Calculated properties

Task: estimate the PET-OMat-S (machine-learned potential) result for LaAu2Si2 (P4/nmm, tetragonal).
Answer: elastic constant C44 52.65 GPa, Poisson's ratio (Hill average) 0.330, longitudinal speed of sound in a polycrystal 4.007 km/s, transverse speed of sound in a polycrystal 2.017 km/s and elastic Debye temperature 248.1 K

Task: estimate the MACE-MPA-0 (machine-learned potential) result for TiFe2In (P4/mmm, tetragonal).
Answer: elastic constant C44 99.69 GPa, Poisson's ratio (Hill average) 0.263, longitudinal speed of sound in a polycrystal 5.327 km/s, transverse speed of sound in a polycrystal 3.022 km/s and elastic Debye temperature 411.2 K

Task: estimate the SevenNet-0 (machine-learned potential) result for Nb2Ti4Mo3 (P-3m1, trigonal) (remark: doubtful: it relaxed to a cell whose proportions differ from the given one's by over 8%).
Answer: elastic constant C44 26.12 GPa, Poisson's ratio (Hill average) 0.435, longitudinal speed of sound in a polycrystal 5.274 km/s, transverse speed of sound in a polycrystal 1.788 km/s and elastic Debye temperature 237.7 K

Q: What does MACE-MPA-0 (machine-learned potential) give for LaAuGa2Al4 (P4/mmm, tetragonal)?
A: The elastic constant C44 is 57.58 GPa, the Poisson's ratio (Hill average) is 0.282, the longitudinal speed of sound in a polycrystal is 4.946 km/s, the transverse speed of sound in a polycrystal is 2.726 km/s and the elastic Debye temperature is 334.8 K.

Q: What does SevenNet-0 (machine-learned potential) give for KUF6 (R-3)?
A: The elastic constant C44 is 2.91 GPa, the Poisson's ratio (Hill average) is 0.395, the longitudinal speed of sound in a polycrystal is 2.030 km/s, the transverse speed of sound in a polycrystal is 0.848 km/s and the elastic Debye temperature is 109.0 K.

Q: What does MACE-MPA-0 (machine-learned potential) give for SrLa2SnO6 (R3, rhombohedral)?
A: The elastic constant C44 is 42.92 GPa, the Poisson's ratio (Hill average) is 0.313, the longitudinal speed of sound in a polycrystal is 5.170 km/s, the transverse speed of sound in a polycrystal is 2.698 km/s and the elastic Debye temperature is 354.5 K.

Task: estimate the SevenNet-0 (machine-learned potential) result for WVSi4C6 (P3m1, trigonal).
Answer: elastic constant C44 58.41 GPa, Poisson's ratio (Hill average) 0.348, longitudinal speed of sound in a polycrystal 7.582 km/s, transverse speed of sound in a polycrystal 3.662 km/s and elastic Debye temperature 552.2 K

Q: What does PET-OMat-S (machine-learned potential) give for MgLiP (P4/nmm)?
A: The elastic constant C44 is 57.68 GPa, the Poisson's ratio (Hill average) is 0.193, the longitudinal speed of sound in a polycrystal is 7.465 km/s, the transverse speed of sound in a polycrystal is 4.604 km/s and the elastic Debye temperature is 600.2 K.

Task: estimate the r²SCAN result for Zr3N (P6322, hexagonal) (fixed Zr3O cell).
Answer: elastic constant C44 67.65 GPa, Poisson's ratio (Hill average) 0.305, longitudinal speed of sound in a polycrystal 6.030 km/s, transverse speed of sound in a polycrystal 3.195 km/s and elastic Debye temperature 406.0 K

Q: What does MACE-MPA-0 (machine-learned potential) give for IrCo4Ni (P3m1, trigonal)?
A: The elastic constant C44 is 82.62 GPa, the Poisson's ratio (Hill average) is 0.295, the longitudinal speed of sound in a polycrystal is 5.662 km/s, the transverse speed of sound in a polycrystal is 3.055 km/s and the elastic Debye temperature is 445.9 K.

Task: estimate the PET-OMat-S (machine-learned potential) result for Y3AgO (P4/mbm, tetragonal).
Answer: elastic constant C44 34.27 GPa, Poisson's ratio (Hill average) 0.308, longitudinal speed of sound in a polycrystal 4.490 km/s, transverse speed of sound in a polycrystal 2.364 km/s and elastic Debye temperature 282.8 K

Task: estimate the PET-MAD-S 1.6 (machine-learned potential) result for Hf4ZrC4 (I4/m, tetragonal).
Answer: elastic constant C44 125.4 GPa, Poisson's ratio (Hill average) 0.181, longitudinal speed of sound in a polycrystal 5.680 km/s, transverse speed of sound in a polycrystal 3.545 km/s and elastic Debye temperature 483.1 K

Q: What does PET-OMat-S (machine-learned potential) give for Ta3Ir3Ge2Si (P-62m, hexagonal)?
A: The elastic constant C44 is 89.18 GPa, the Poisson's ratio (Hill average) is 0.324, the longitudinal speed of sound in a polycrystal is 4.861 km/s, the transverse speed of sound in a polycrystal is 2.482 km/s and the elastic Debye temperature is 332.3 K.

Task: estimate the PBEsol result for SrCu2GeSe4 (I-42m).
Answer: elastic constant C44 12.53 GPa, Poisson's ratio (Hill average) 0.374, longitudinal speed of sound in a polycrystal 3.493 km/s, transverse speed of sound in a polycrystal 1.567 km/s and elastic Debye temperature 185.3 K
Experiment gives SrCu2GeSe4 (Ama2) a Debye temperature of 240 K (polycrystal, calorimetric, Cp/T against T^2).

Q: What does SevenNet-l3i5 (machine-learned potential) give for ZnAl2SnO6 (R3) (R3 order with 77% unlike pairs)?
A: The elastic constant C44 is 63.94 GPa, the highest zone-centre vibration of the computed cell is 710.9 cm⁻¹, the energy relative to the R3 order with 100% unlike pairs is 1.694 meV/atom, the Poisson's ratio (Hill average) is 0.309, the longitudinal speed of sound in a polycrystal is 7.340 km/s and the transverse speed of sound in a polycrystal is 3.859 km/s.

Task: estimate the PET-OMat-S (machine-learned potential) result for Fe2RuAl3 (P4/mmm, tetragonal).
Answer: elastic constant C44 109.8 GPa, Poisson's ratio (Hill average) 0.276, longitudinal speed of sound in a polycrystal 6.383 km/s, transverse speed of sound in a polycrystal 3.553 km/s and elastic Debye temperature 505.9 K

Task: estimate the SevenNet-l3i5 (machine-learned potential) result for Sc2AgGa2 (P4/mbm, tetragonal).
Answer: elastic constant C44 38.20 GPa, Poisson's ratio (Hill average) 0.338, longitudinal speed of sound in a polycrystal 4.536 km/s, transverse speed of sound in a polycrystal 2.246 km/s and elastic Debye temperature 279.6 K

Task: estimate the PET-OMAD-S (machine-learned potential) result for Cs4HgP2 (R-3m, rhombohedral).
Answer: elastic constant C44 4.45 GPa, Poisson's ratio (Hill average) 0.316, longitudinal speed of sound in a polycrystal 2.295 km/s, transverse speed of sound in a polycrystal 1.190 km/s and elastic Debye temperature 113.3 K

Q: What does MACE-MPA-0 (machine-learned potential) give for TaV2Nb2Si10 (I4/mmm, tetragonal)?
A: The elastic constant C44 is 137.3 GPa, the Poisson's ratio (Hill average) is 0.268, the longitudinal speed of sound in a polycrystal is 7.563 km/s, the transverse speed of sound in a polycrystal is 4.255 km/s and the elastic Debye temperature is 587.4 K.

Task: estimate the PBEsol result for InV4Cu3O12 (Im-3, cubic).
Answer: elastic constant C44 82.68 GPa, largest spin moment on one atom 0.428 μB, Poisson's ratio (Hill average) 0.314, longitudinal speed of sound in a polycrystal 7.644 km/s, transverse speed of sound in a polycrystal 3.982 km/s and elastic Debye temperature 626.6 K

Q: What does PBEsol give for PuGe3 (Pm-3m, cubic) (remark: not the ground state)?
A: The elastic constant C44 is 64.24 GPa, the largest spin moment on one atom is 4.568 μB, the Poisson's ratio (Hill average) is 0.242, the longitudinal speed of sound in a polycrystal is 4.035 km/s, the transverse speed of sound in a polycrystal is 2.355 km/s and the elastic Debye temperature is 295.2 K.

Task: estimate the PET-OMat-S (machine-learned potential) result for TaPd8 (I4/mmm, tetragonal).
Answer: elastic constant C44 89.72 GPa, Poisson's ratio (Hill average) 0.338, longitudinal speed of sound in a polycrystal 4.566 km/s, transverse speed of sound in a polycrystal 2.257 km/s and elastic Debye temperature 303.2 K

Task: estimate the vdW-DF3-opt1 result for Sc2PdCu (Fm-3m).
Answer: elastic constant C44 48.29 GPa, Poisson's ratio (Hill average) 0.341, longitudinal speed of sound in a polycrystal 5.115 km/s, transverse speed of sound in a polycrystal 2.513 km/s and elastic Debye temperature 326.7 K

Q: What does PBEsol give for GdAgS2 (R-3m)?
A: The elastic constant C44 is 9.87 GPa, the largest spin moment on one atom is 6.745 μB, the Poisson's ratio (Hill average) is 0.384, the longitudinal speed of sound in a polycrystal is 3.922 km/s, the transverse speed of sound in a polycrystal is 1.704 km/s and the elastic Debye temperature is 209.3 K.

Task: estimate the PET-OMAD-S+D3(BJ) (machine-learned potential) result for NaLuTe2 (R-3m).
Answer: elastic constant C44 22.66 GPa, Poisson's ratio (Hill average) 0.274, longitudinal speed of sound in a polycrystal 3.014 km/s, transverse speed of sound in a polycrystal 1.683 km/s and elastic Debye temperature 183.8 K

Task: estimate the MACE-MPA-0 (machine-learned potential) result for AgInAl2O4 (P-6m2, hexagonal).
Answer: elastic constant C44 37.05 GPa, Poisson's ratio (Hill average) 0.287, longitudinal speed of sound in a polycrystal 6.391 km/s, transverse speed of sound in a polycrystal 3.494 km/s and elastic Debye temperature 506.4 K

Task: estimate the PET-OMat-S (machine-learned potential) result for Sc4ZrHg (P4/mmm).
Answer: elastic constant C44 43.29 GPa, Poisson's ratio (Hill average) 0.317, longitudinal speed of sound in a polycrystal 4.186 km/s, transverse speed of sound in a polycrystal 2.166 km/s and elastic Debye temperature 252.2 K

Q: What does SevenNet-0 (machine-learned potential) give for PbMg2SeTe2 (P3m1)?
A: The elastic constant C44 is 4.90 GPa, the Poisson's ratio (Hill average) is 0.380, the longitudinal speed of sound in a polycrystal is 3.085 km/s, the transverse speed of sound in a polycrystal is 1.359 km/s and the elastic Debye temperature is 139.4 K.

Task: estimate the MACE-MPA-0 (machine-learned potential) result for NbSn3S7Se (R3m, rhombohedral).
Answer: elastic constant C44 18.51 GPa, Poisson's ratio (Hill average) 0.260, longitudinal speed of sound in a polycrystal 3.949 km/s, transverse speed of sound in a polycrystal 2.248 km/s and elastic Debye temperature 257.7 K

Task: estimate the SevenNet-l3i5 (machine-learned potential) result for Fe3Pt2Pd5 (P4/mmm, tetragonal).
Answer: elastic constant C44 89.50 GPa, Poisson's ratio (Hill average) 0.352, longitudinal speed of sound in a polycrystal 4.746 km/s, transverse speed of sound in a polycrystal 2.268 km/s and elastic Debye temperature 310.1 K

Q: What does PET-MAD-S 1.6 (machine-learned potential) give for Mg2LaInSi (I4mm)?
A: The elastic constant C44 is 40.60 GPa, the Poisson's ratio (Hill average) is 0.245, the longitudinal speed of sound in a polycrystal is 4.901 km/s, the transverse speed of sound in a polycrystal is 2.849 km/s and the elastic Debye temperature is 327.9 K.

Task: estimate the PET-MAD-S 1.6 (machine-learned potential) result for Cd8Ge (I4/mmm).
Answer: elastic constant C44 0.57 GPa and Poisson's ratio (Hill average) 0.468